Simulation summary

When HgCd2Te3 [P3m1] is calculated with LAK, the volume is 37.6 Å³ per atom. We ran DFT (PBE) on SrFe2SnO6 [P4/mmm] (at a pressure of 1.5 GPa) and found that its volume is 11.4 Å³ per atom. When In [I41/amd] is calculated with PET-MAD-S 1.6 (machine-learned potential), the volume is 26.9 Å³ per atom. As measured, In (I4/mmm) has a volume of 25.49 Å³/atom (diffraction). We ran r2SCAN meta-GGA on ZnB4Sn [Pmmm] (at a pressure of 8 GPa) and found that its volume is 10.1 Å³ per atom. We ran DFT (PBE) on LiB4Ge [Pmmm] and found that its volume is 9.6 Å³ per atom. We ran DFT-LDA on GeSi2O6 [C222] and found that its volume is 14.2 Å³ per atom. When NbCoCu [Imma] (uniaxially strained by -1.2% along [001]) is calculated with r2SCAN meta-GGA, the volume is 13.3 Å³ per atom. When GeSc2Se2Te2 [C2] is calculated with DFT (PBEsol), the volume is 25.5 Å³ per atom. When PbSnO2 [P4mm] is calculated with r2SCAN+rVV10, the volume is 18.2 Å³ per atom. When GaAl6N7 [R3m] ((0001) plane strained biaxially by +1%) is calculated with SevenNet-l3i5+D3(BJ) (machine-learned potential), the volume is 10.7 Å³ per atom. We ran optB88-vdW on IrCu2Al [R3m] and found that its volume is 13.3 Å³ per atom. When Ag2GeO3 [Cmc21] is calculated with PBE+D3(BJ), the volume is 14.4 Å³ per atom. When FeB-type ZrSi ((001) plane strained biaxially by -2.4%) is calculated with r2SCAN meta-GGA, the volume is 17.0 Å³ per atom. Measurements on unstrained ZrSi (Pnma) find a volume of 17.41 Å³/atom (diffraction). When Fe4Pd [I4/mmm] is calculated with PET-OMat-S (machine-learned potential), the volume is 12.6 Å³ per atom. When Na2VNbO6 [Fm-3m] is calculated with DFT (PBEsol), the volume is 11.2 Å³ per atom. When Hf5As5O2 [C2/m] is calculated with DFT (PBE), the volume is 17.5 Å³ per atom. We ran MACE-MPA-0 (machine-learned potential) on Li2TaNbO6 [C2/m] and found that its volume is 12.6 Å³ per atom. When CdHgS2 [P4/mmm] is calculated with MACE-MPA-0 (machine-learned potential), the volume is 21.5 Å³ per atom. We ran rVV10 on TiOCl [Pmmn] ((001) plane strained biaxially by +1.5%) and found that its volume is 16.6 Å³ per atom. Experiment gives unstrained TiOCl (Pmmn) a volume of 17.06 Å³/atom (diffraction). We ran PET-OMat-S (machine-learned potential) on cubic LaAlO3 ((001) plane strained biaxially by +1%) and found that its volume is 11.2 Å³ per atom. In the lab, unstrained LaAlO3 (Pm-3m) shows a volume of 11.11 Å³/atom (diffraction). We ran DFT (PBEsol) on W2TiRuO8 [P2/m] and found that its volume is 10.7 Å³ per atom. When PtSnS2Se2 [P3m1] is calculated with PBE+D3(BJ), the volume is 21.3 Å³ per atom. When Y3LuO6 [R3] ((0001) plane strained biaxially by +1.2%) is calculated with MACE-MPA-0 (machine-learned potential), the volume is 14.8 Å³ per atom. When NaLaS2 [I41/amd] (I41/amd starting geometry) is calculated with SevenNet-0+D3(BJ) (machine-learned potential), the volume is 24.4 Å³ per atom.